DFT results

crystal; space group; system; method; remark; result; experiment
TiTaO4; Cmmm; -; MACE-MPA-0 (machine-learned potential); -; volume 11.4 Å3/atom; -
spinel CdY2Se4; Fd-3m; +1.5% [110]/[001] shear strain; r2SCAN; -; calculated smallest direct gap 1.044 eV; -
B2 RuAl; Pm-3m; -; r2SCAN+rVV10; -; "density of states N(E) averaged over approximately EF ± 0.2 eV 0.755 states/eV per atom; Fermi velocity averaged over the Fermi surface 5.826 10⁵ m/s"; -
FePt2Co; Pmmm; -; PBE; doubtful: it includes the strain energy of another functional's geometry; heat of formation -0.15 eV/atom; -
montroydite (mercury(II) oxide); -; +2.25% [001]/[100] shear strain; PBE+D3(BJ); doubtful; calculated bandgap 1.10 eV; unstrained HgO (Pnma): band gap 1.9 eV (powder)
NbSi2C3; I-4m2; -3% axial strain along [001] at fixed cross-section; r2SCAN; -; calculated bandgap 0.00 eV; -
SrNi2Ta2O7; I4/mmm; -; r2SCAN; -; maximum atom-resolved spin moment 1.020 Bohr magnetons; -
t-hafnia; -; -; PET-OMAD-S (machine-learned potential); -; "elastic stiffness coefficient c44 28.42 GPa; Poisson's ratio (Hill) 0.324"; HfO2 (phase not stated): Poisson's ratio 0.2
cubic BTO; Pm-3m; -2.4% axial strain along [110] at fixed cross-section; SevenNet-l3i5 (machine-learned potential); without LO-TO splitting; highest phonon wavenumber at q = 0 (without LO–TO splitting) 484 cm-1; unstrained BaTiO3 (P4mm): highest zone-centre phonon 515 cm⁻¹ (single crystal, Raman)
3C-silicon carbide; -; -; PBEsol; -; "cell parameter a 4.359 Å; ρ_calc 3.215 g/cm^3; mean nearest-neighbour (NN) spacing 1.888 Å; min. Si–1NN distance 1.888 Å; distance from silicon to the furthest atom in its first coordination sphere 1.888 Å"; a = 4.35 Å (fcc), density 3.21 g/cm³ (β (3C), 293 K)
ScTlS2; P6_3/mmc; biaxial ε∥ = +1%, (10-10) plane; r2SCAN; -; "total energy per atom referenced to zero strain 1.630 meV per atom; mean in-plane stress σ∥ (positive = tensile) 1.112 GPa"; -
Ni4AgCuIn2; Pm; -; PBE; -; calculated bandgap 0.00 eV; -
cubic perovskite LAO; -; under uniaxial strain of -1.5% in the [110] direction; PBEsol; -; volume 10.6 Å3/atom; unstrained LaAlO3 (Pm-3m): volume 11.11 Å³/atom (diffraction)
NaPt3Al; P6/mmm; -; PBE; -; volume 17.5 Å3/atom; -
AuHgPbP2; Cm; -3.6% uniaxial strain along [001]; PBEsol; -; "density of states N(E) averaged over approximately EF ± 0.2 eV 0.395 states/eV per atom; total energy per atom referenced to zero strain -0.386 meV per atom; longitudinal stress in uniaxial tension (+) or compression (−) -0.456 GPa"; -
body-centered tetragonal indium; -; biaxial ε∥ = -1.5%, (001) plane; PBE; -; volume 27.6 Å3/atom; unstrained In (I4/mmm): volume 26.14 Å³/atom (diffraction)
ZrGeSi2O8; C2; C2-type order, 50% pairs of dissimilar atoms; PBEsol; -; volume 17.1 Å3/atom; -
Cs2PtAuF6; Fm-3m; -; BLYP; doubtful: it includes the strain energy of another functional's geometry; heat of formation -1.83 eV/atom; -
CuAu-I ordered InGaAs2; P-4m2; -; PBE+D3; -; volume 26.1 Å3/atom; -
Mg3InGaO6; R3m; -; PBEsol; -; CBM effective mass 0.29 m₀; -
rock-salt gallium telluride; Fm-3m; 4 GPa; LDA; -; density of states N(E) averaged over approximately EF ± 0.2 eV 0.343 states/eV per atom; -
TiW; Cmmm; +3% uniaxial strain along [010], other dimensions held; PBE; without LO-TO splitting; highest phonon wavenumber at q = 0 (without LO–TO splitting) 214 cm-1; -
Ba2SeI2; Ibam; -; MACE-MPA-0+D3(BJ) (machine-learned potential); -; volume 45.9 Å3/atom; -
Ba2ZrTiO6; Fm-3m; initially R3m; PBEsol; without LO-TO splitting; highest phonon wavenumber at q = 0 (without LO–TO splitting) 770 cm-1; -
rubidium tin bromide; Pm-3m; biaxial ε∥ = -0.5%, (111) plane; PBE; -; "cell parameter a 5.873 Å; ρ_calc 3.639 g/cm^3; mean nearest-neighbour (NN) spacing 3.177 Å; min. Rb–1NN distance 4.136 Å; distance from rubidium to the furthest atom in its first coordination sphere 4.169 Å; εzz (z normal to the (111) plane) 0.681 %"; -
InGa2N3; C222; -; HSE06@PBE; -; calculated bandgap 1.81 eV; -
manganese metasilicate; R-3; -; HSE06; -; "calculated smallest direct gap 5.454 eV; maximum atom-resolved spin moment 4.551 Bohr magnetons"; -
TiMo2Si6; C222; -; LDA; -; volume 13.2 Å3/atom; -
Pt4Bi7Sb; R3; +5.4% [1-100]/[11-20] shear strain; LDA; -; calculated bandgap 0.00 eV; -
AlGa3B4N4P4; P-6m2; biaxial ε∥ = +1%, (0001) plane; HSE06@PBE; -; calculated bandgap 0.60 eV; -
HgBa2CuO4; P4/mmm; +3% equibiaxial strain in (001), other strain components zero; LDA; without LO-TO splitting; highest phonon wavenumber at q = 0 (without LO–TO splitting) 616 cm-1; -
Zn8S4Te3Se; P3m1; -; PET-OMat-S (machine-learned potential); -; volume 24.0 Å3/atom; -